Computed values

| Formula | Space group | System | Method | Remark | Result | experiment |
|---|---|---|---|---|---|---|
| Ga3Cd | Cmmm, No. 65 | uniaxial strain ε = -1% along [010] | PBEsol | - | density of states within about 0.2 eV of the Fermi level 0.346 states/eV per atom; uniaxial stress, positive in tension -0.099 GPa | - |
| rock-salt neptunium antimonide | - | - | MS-PBEl | - | density of states within about 0.2 eV of the Fermi level 1.927 states/eV per atom; mean Fermi velocity 0.856 10⁵ m/s; spin polarisation near the Fermi level 93.28 %; largest spin moment on one atom 3.776 μB | ordered moment 2.5 μB (for Np, 4.2 K) |
| V2CrTi | P4/mmm | - | rSCAN | - | density of states within about 0.2 eV of the Fermi level 1.610 states/eV per atom; mean Fermi velocity 3.505 10⁵ m/s | - |
| AlZnV4C2 | P-6m2, No. 187 | uniaxial strain ε = +2% along [1-100] | OFR2 | - | density of states within about 0.2 eV of the Fermi level 0.594 states/eV per atom | - |
| LuY4P5 | I4/m, No. 87 | (001) biaxial strain, ε = +3% | r2SCAN | - | density of states within about 0.2 eV of the Fermi level 0.062 states/eV per atom; energy relative to the unstrained cell 26.02 meV/atom; mean in-plane stress, positive in tension 5.818 GPa | - |
| MnKAs | P4/nmm, No. 129 | - | r²SCAN+D3(BJ) | not the ground state | density of states within about 0.2 eV of the Fermi level 0.616 states/eV per atom; spin polarisation near the Fermi level -3.86 %; largest spin moment on one atom 2.582 μB | ordered moment 4.03 μB (powder, for Mn, 14 K, neutron diffraction) |
| HfSTe | Aem2, No. 39 | applied [001]–[010] shear of +4.5% | rev-vdW-DF2 | - | density of states within about 0.2 eV of the Fermi level 0.251 states/eV per atom; energy relative to the unstrained cell 6.526 meV/atom; shear stress 1.650 GPa | - |
| TaYGe | I4/mmm, No. 139 | - | r2SCAN | - | density of states within about 0.2 eV of the Fermi level 0.910 states/eV per atom | - |
| VTi3B4 | Cm, No. 8 | - | HSE06 | - | density of states within about 0.2 eV of the Fermi level 0.301 states/eV per atom | - |
| Ag2Pd5Te | I4mm, No. 107 | uniaxial strain ε = +1.2% along [001] | HISS | - | density of states within about 0.2 eV of the Fermi level 0.224 states/eV per atom; energy relative to the unstrained cell 0.661 meV/atom; uniaxial stress, positive in tension 0.858 GPa | - |
| Ni3Ca2As | R-3m, No. 166 | - | TM | - | density of states within about 0.2 eV of the Fermi level 0.565 states/eV per atom | - |
| Al2SiSe | R-3m, No. 166 | - | r2SCAN | - | density of states within about 0.2 eV of the Fermi level 0.281 states/eV per atom; mean Fermi velocity 9.196 10⁵ m/s | - |
| BaPdZn3 | Pm-3m | - | rev-vdW-DF2 | - | density of states within about 0.2 eV of the Fermi level 0.582 states/eV per atom | - |
| SnNiCa | P4/nmm, No. 129 | uniaxial strain ε = +2% along [001] | TPSS | - | density of states within about 0.2 eV of the Fermi level 0.722 states/eV per atom | - |
| ordered Mg0.25Cd0.75S0.5Se0.5 | R-3m, No. 166 | - | LDA | - | density of states within about 0.2 eV of the Fermi level 0.103 states/eV per atom | - |
| Zn2PdMg4 | R-3m, No. 166 | - | LDA | - | density of states within about 0.2 eV of the Fermi level 0.310 states/eV per atom | - |